## H2P2ZrO6 (P-3), sheet, 1 layer
HISS results
computed direct gap E$_g$,dir: 7.601 eV
directional harmonic mean hole mass ⟨1/m$_h$*⟩⁻¹: 5.065 mₑ

## B$_4$NP$_2$As (010) surface (Cm), slab thickness = 4.6 Å
TM results
remark: doubtful: the gap is so narrow that the bands may be crossed or inverted
computed direct gap E$_g$,dir: 0.120 eV

## Cd2Hg3STe4 (Cm), (010) surface, 9.0 Å film
r2SCAN results
computed direct gap E$_g$,dir: 1.299 eV

## ordered In$_{0.8}$Ga$_{0.2}$As$_{0.2}$Sb$_{0.8}$ (11-20) surface (R3m), slab thickness = 6.7 Å
r2SCAN results
computed direct gap E$_g$,dir: 0.766 eV

## ZnGeN2 (R3m), (11-20) surface, 9.6 Å film
LDA results
computed direct gap E$_g$,dir: 0.348 eV
measured: ZnGeN2 (Pna21): band gap = 3.4 eV (vapor-liquid-solid grown, photoluminescence)

## lanthanum(III) oxide (La$_2$O$_3$) (R-3c), (0001) surface, slab thickness = 7.7 Å
HISS+SOC results
computed direct gap E$_g$,dir: 3.768 eV
measured: La2O3 (C-form, Ia-3): optical gap = 5.6 eV (film, onset of strong absorption, UV absorption edge)

## BaAs$_2$P (C2/m)
r2SCAN results
computed direct gap E$_g$,dir: 1.153 eV

## InSbGeTe4 (R3m), sheet, 1 layer
r2SCAN results
computed direct gap E$_g$,dir: 0.904 eV

## ordered In$_{0.5}$Ga$_{0.5}$N (Pmc2$_1$)
HSE06 results
computed direct gap E$_g$,dir: 1.607 eV
measured: In0.5Ga0.5N (alloy, wurtzite, P63mc): band gap = 1.75 eV (film, 295 K, optical absorption)

## MgMn$_2$O$_8$ (P-3m1)
LDA+U results
computed direct gap E$_g$,dir: 1.790 eV

## Rb$_2$TeAt$_6$ (101) surface (I4/m), slab thickness = 6.7 Å
HSEsol results
computed direct gap E$_g$,dir: 2.104 eV

## MgCoAs (010) surface (Pnma), slab thickness = 3.9 Å
HISS results
remark: doubtful
computed direct gap E$_g$,dir: 0.659 eV

## half-Heusler ScNiSb (110) surface, slab thickness = 6.4 Å
HSE06 results
remark: doubtful: the run may have ended in a false, metastable or unconverged electronic or spin state
computed direct gap E$_g$,dir: 0.264 eV

## ordered AgGaS$_{0.5}$Se$_{1.5}$ (100) surface (C2), slab thickness = 16.3 Å
HSE06 results
computed direct gap E$_g$,dir: 2.111 eV

## HgZnS2 (Pmn21), (100) surface, 9.8 Å film
HSE06 results
computed direct gap E$_g$,dir: 2.206 eV

## InGa$_3$N$_3$As (010) surface (Cm), slab thickness = 3.5 Å
HISS results
computed direct gap E$_g$,dir: 3.470 eV